Computed values

CrFeHf2Mn2 (C2/m, No. 12) by EV93 (remark: doubtful) -> density of states within about 0.2 eV of the Fermi energy 0.736 states/eV per atom, spin polarisation near the Fermi level 15.52 %, maximum local spin moment 2.157 Bohr magnetons
TaNbMoNi (F-43m), on the lattice of TaNbMoRh by PBEsol+SOC -> density of states within about 0.2 eV of the Fermi energy 1.161 states/eV per atom, maximum local spin moment 0.000 Bohr magnetons
Al2Ga2N3P (P3m1, No. 156), +0.8% biaxial strain in the (0001) plane by hybrid DFT (HSE06) -> density of states within about 0.2 eV of the Fermi energy 0.018 states/eV per atom, energy relative to the unstrained structure 1.652 meV atom⁻¹, mean biaxial stress (tension positive) 2.610 GPa
CuLaSb (P6_3/mmc, No. 194) by rSCAN -> density of states within about 0.2 eV of the Fermi energy 0.779 states/eV per atom
LaAg2Zn (R-3m) by N12 -> density of states within about 0.2 eV of the Fermi energy 0.768 states/eV per atom, mean carrier speed at the Fermi energy 4.279 10⁵ m/s
MgPt5As (P4/mmm) by DFT (LDA) -> density of states within about 0.2 eV of the Fermi energy 0.434 states/eV per atom
Fe2MnNi (I4/mmm, No. 139), -1% biaxial strain in the (001) plane by DFT-PBEsol (remark: doubtful) -> density of states within about 0.2 eV of the Fermi energy 0.913 states/eV per atom, mean carrier speed at the Fermi energy 2.772 10⁵ m/s, spin polarisation near the Fermi level -23.57 %, maximum local spin moment 2.235 Bohr magnetons, energy relative to the unstrained structure 2.514 meV atom⁻¹, mean biaxial stress (tension positive) -3.982 GPa
PdPtSb2 (P-3m1, No. 164) by vdW-DF2 -> density of states within about 0.2 eV of the Fermi energy 0.543 states/eV per atom
RhTi2 (I4/mmm, No. 139), -1.2% biaxial strain in the (001) plane by SG4 (remark: doubtful: the average over energy may be far from the value at the Fermi level itself, and can even change the other way) -> density of states within about 0.2 eV of the Fermi energy 0.446 states/eV per atom
GePtZn2 (P6_3/mmc, No. 194) by r²SCAN+SOC -> density of states within about 0.2 eV of the Fermi energy 0.166 states/eV per atom
Al8Ge (I4/mmm, No. 139) by PBEsol+D3(BJ) -> density of states within about 0.2 eV of the Fermi energy 0.402 states/eV per atom
hcp barium metal, started as hcp by DFT (r2SCAN) -> density of states within about 0.2 eV of the Fermi energy 1.628 states/eV per atom, ΔE vs. BCC 34.62 meV atom⁻¹
Hf2NSc (P6_3/mmc, No. 194), on the lattice of Hf2InN by DFT (r2SCAN) -> density of states within about 0.2 eV of the Fermi energy 0.712 states/eV per atom
CrMgTi2 (P4/mmm, No. 123) by DFT (r2SCAN) -> density of states within about 0.2 eV of the Fermi energy 0.953 states/eV per atom, mean carrier speed at the Fermi energy 1.887 10⁵ m/s
B33 NiTi (Cmcm, No. 63) by r²SCAN+rVV10 -> density of states within about 0.2 eV of the Fermi energy 0.480 states/eV per atom, mean carrier speed at the Fermi energy 2.754 10⁵ m/s
AlNb2Ru3 (Cmmm, No. 65) by OFR2 -> density of states within about 0.2 eV of the Fermi energy 0.600 states/eV per atom
CCuV2 (R-3m, No. 166) by DFT-PBEsol -> density of states within about 0.2 eV of the Fermi energy 0.746 states/eV per atom, mean carrier speed at the Fermi energy 2.836 10⁵ m/s, Voigt–Reuss–Hill shear modulus 96.90 GPa, VRH Young's modulus 248.5 GPa, C11 366.3 GPa, C12 98.61 GPa
RuSF (P3m1) by rVV10 -> density of states within about 0.2 eV of the Fermi energy 0.832 states/eV per atom, mean carrier speed at the Fermi energy 1.416 10⁵ m/s, spin polarisation near the Fermi level -37.86 %, Voigt–Reuss–Hill shear modulus 25.09 GPa, VRH Young's modulus 65.64 GPa, C11 158.3 GPa
Cu2Ga2MgTi (P-3m1, No. 164) by WC+SOC -> density of states within about 0.2 eV of the Fermi energy 0.337 states/eV per atom
BaGa2Ge2 (I4/mmm), on the lattice of BaSn2Ge2 by HISS+SOC -> density of states within about 0.2 eV of the Fermi energy 0.571 states/eV per atom
SSc2 (P6_3/mmc, No. 194), on the lattice of Sc2Se by WC -> density of states within about 0.2 eV of the Fermi energy 1.746 states/eV per atom
Co4N (Pm-3m) by r²SCAN+SOC -> density of states within about 0.2 eV of the Fermi energy 0.993 states/eV per atom, maximum local spin moment 2.082 Bohr magnetons, maximum absolute m_orb over all atomic sites 0.078 Bohr magnetons [lab value: Co4N (Pm-3m): ordered moment 1.75 μB (film, for Co, 17 K, polarised neutron reflectivity at 0.5 T)]
TaGeSi (C2/c) by hybrid DFT (HSE06) -> density of states within about 0.2 eV of the Fermi energy 0.208 states/eV per atom
MoRuV2 (P4/mmm, No. 123) by DFT-PBEsol -> density of states within about 0.2 eV of the Fermi energy 0.515 states/eV per atom, mean carrier speed at the Fermi energy 4.472 10⁵ m/s, Voigt–Reuss–Hill shear modulus 121.0 GPa, VRH Young's modulus 314.7 GPa, C11 415.3 GPa, C12 216.9 GPa